DFT results

Within PBE, a thin (111)-oriented layer of AlCu$_{3}$ (about 8 Å thick, with Sb for the outermost Al) (remark: doubtful) is found to have a workfunction of 4.41 eV.
Within PBE, cubic Rb$_{3}$CsCl$_{3}$I (No. 221) is found to have an a-axis length of 7.040 Å.
The $\mathrm{Ta_{Zr}}$ defect (site 2 of 2) in tetragonal Zr$_{2}$Ti$_{2}$Mg$_{3}$Cd (No. 107) (25% Ta) was studied in PBE, where its electronic DOS in a window of about ±0.4 eV centered on the Fermi energy equals 0.715 states/eV per atom.
Within PBE, Na2HgO2 (I4/mmm) is found to have a computed electronic band gap of 1.78 eV.
Within r2SCAN, rhombohedral GeSb$_{2}$Se$_{2}$Te$_{2}$ (No. 160) (remark: doubtful) is found to have an electron band mass of 0.13 m_0.
Within LDA, the neutral $\mathrm{Se_{Mo}}$ defect in trigonal TiMoSSe$_{3}$ (No. 156) (24-atom cell) is found to have an electronic DOS in a window of about ±0.4 eV centered on the Fermi energy of 0.455 states/eV per atom.
In the lab, HfC (phase not stated) shows a mean surface energy of 2.13 J/m² (1723 K, multiphase equilibrium). Within WC, the (001) surface of B1 HfC (9.2 Å film) (remark: doubtful: it includes the strain energy of another functional's geometry) is found to have a specific surface energy of 2.05 J m⁻².
Within r2SCAN, the (0001) surface of hcp Gd (No. 194) (8.7 Å film) (remark: doubtful: it includes the strain energy of another functional's geometry) is found to have a specific surface energy of 0.91 J m⁻².
When Ta2O5 (phase not stated) is measured, the formation enthalpy is -2050 kJ/mol (293 K). orthorhombic Ta$_{2}$O$_{5}$ (No. 59) was studied in PBE, where its ΔE$_{f}$ equals -2.84 eV/atom.
Within PBEsol, the (010) surface of PtNiSi2 (Pmc21) (5.9 Å film) is found to have an electronic DOS in a window of about ±0.2 eV centered on the Fermi energy of 0.636 states/eV per atom.
The (010) surface of monoclinic ZrO$_{2}$ (7.8 Å film) was studied in r2SCAN, where its avg. NN distance r$_{NN}$ equals 2.023 Å, its slab thickness d between the centres of the outermost atoms equals 6.834 Å and its smallest interatomic separation equals 1.928 Å.
A sheet of GeSSe (P3m1) (2 layers) was studied in LDA (remark: doubtful), where its workfunction equals 5.92 eV.
The (110) surface of L10 CoNi (No. 123) (6.9 Å film) was studied in PBEsol, where its workfunction equals 4.85 eV.
monoclinic MnCo$_{2}$ZnF$_{8}$ (No. 6) was studied in HSEsol, where its highest spin moment of any atom equals 4.645 μ_B.
A Sn atom occupying a Ti lattice site in TiAlO3 (R-3) (1/8 substitution) was studied in PBE, where its a-axis length equals 4.956 Å, its cell length c equals 13.97 Å, its doped-site bond distance d$_{avg}$, averaged over the 6 nearest neighbours equals 2.092 Å and its lattice volume change on a per-atom basis equals 1.607 %.
Within PBE, the (11$\bar{2}$0) surface of rhombohedral Si$_{2}$GeSn (No. 160) (6.1 Å film, hydrogen-capped) is found to have a computed electronic band gap of 1.44 eV.
The (110) surface of cubic Li$_{3}$Sb (9.3 Å film) was studied in PBE, where its avg. NN distance r$_{NN}$ equals 2.718 Å, its slab thickness d between the centres of the outermost atoms equals 7.183 Å and its smallest interatomic separation equals 2.691 Å.
Within GFN1-xTB (tight binding), trigonal B$_{6}$N$_{3}$AsP$_{2}$ (No. 157) is found to have an electron band mass of 0.65 m_0.
The neutral $\mathrm{Sn_{Na}}$ defect in hexagonal NaSnSb (No. 186) (24-atom cell, from the pure elements) was studied in PBEsol, where its energy of formation equals 1.09 eV.
A two-dimensional structure of monoclinic TiSnSe$_{4}$ (No. 10) (2 layers) was studied in LDA, where its workfunction equals 5.93 eV.
Within PET-OMat-S (machine-learned potential), the (010) surface of monoclinic HgZn$_{3}$S$_{4}$ (No. 8) (3.9 Å film) is found to have a specific surface energy of 0.21 J m⁻².
The (100) surface of tetragonal LiSc (No. 129) (6.4 Å film) was studied in r2SCAN, where its electronic DOS in a window of about ±0.2 eV centered on the Fermi energy equals 1.029 states/eV per atom.
wurtzite HgS (P63mc) was studied in PBE, where its a-axis length equals 4.238 Å and its cell length c equals 6.925 Å.
Within SevenNet-0 (machine-learned potential), the $\mathrm{Hf_{Ti}}$ defect in hexagonal Zr$_{3}$Ti$_{2}$Si$_{3}$ (No. 193) (1 in 8) is found to have a substitutional energy of 0.26 eV.
monoclinic Ba$_{2}$N$_{2}$C$_{2}$S$_{2}$ICl (No. 6) was studied in revPBE (remark: doubtful: it includes the strain energy of another functional's geometry), where its ΔE$_{f}$ equals -0.94 eV/atom.
The (111) surface of AuIn2 (Fm-3m) (15.1 Å film) was studied in PBEsol, where its specific surface energy equals 0.66 J m⁻².
Within r2SCAN, a neutral In vacancy (8-fold site) in Ni3In2S2 (R-3m) (28-atom cell) is found to have an electronic DOS in a window of about ±0.4 eV centered on the Fermi energy of 0.451 states/eV per atom.
Experimentally, PbS0.5Se0.5 (alloy, Fm-3m) has a band gap of 0.33 eV (300 K). Within PBEsol, rhombohedral Pb$_{2}$SSe (No. 166) is found to have a computed electronic band gap of 0.17 eV.
rhombohedral Hg$_{2}$PBr (No. 160) was studied in LDA, where its electronic DOS in a window of about ±0.2 eV centered on the Fermi energy equals 0.115 states/eV per atom.
Within MACE-MPA-0 (machine-learned potential), hexagonal CaCu$_{5}$ (No. 191) is found to have a ΔE$_{f}$ of -0.13 eV/atom.
Within LDA, tetragonal TiBrCl (No. 129) (remark: without LO-TO splitting) is found to have a highest-frequency Γ mode without LO–TO splitting of 248 cm^-1.
Experimentally, CuGaSe2 (I-42d) has a volume of 21.76 Å³/atom (293 K, diffraction). Within LDA, chalcopyrite CuGaSe$_{2}$ is found to have a V/N of 21.5 Å3/atom.